Simulation summary

Crystal  Space group  Case  Method  Atomic volume [Å³ per atom]  measured
tetragonal CdAg2SiTe4  I-42m  -  PET-MAD-S 1.6+D3(BJ) (machine-learned potential)  31  -
rhombohedral AgPdSr2  R3m  -  vdW-DF-cx  34  -
tetragonal NiPdFe  I4mm  -  EAM (force field)  13  -
CuNbO3  C2/m  -  r²SCAN+rVV10+SOC  13  volume 13.54 Å³/atom (diffraction)
cubic Sc3BSn  Pm-3m  -  r2SCAN  20  volume 19.10 Å³/atom (diffraction)
cubic AlTl2AgF6  Fm-3m  -  rMS-RPBEl  17  -
cubic spinel Zn2GeO4  Fd-3m  -  HSE06  10  Zn2GeO4 (R-3): volume 13.41 Å³/atom (diffraction)
zincblende indium phosphide  F-43m  -  PET-OMAD-S (machine-learned potential)  25  volume 25.41 Å³/atom (diffraction)
In4AlPN4  Imm2  -  r2SCAN  16  -
RhSn2  I4/mcm  +3% biaxial strain in the (110) plane  WC  21  unstrained RhSn2 (I4/mcm): volume 19.25 Å³/atom (diffraction)
tetragonal ordered MgTe0.5Se0.5  P4/mmm  -  PBEsol  23  -
Mo6PtGa  Pm-3  -  HSE06  15  -
Na2ThBr6  P-31m  -  rVV10  33  -
monoclinic ordered TaSi0.5Ge0.5  P2/m  -  PBEsol  16  -
monoclinic Mg3Te2S  Cc  at 1 GPa  PBEsol  29  -
Li3TaSe4  P-43m  -  LDA  28  -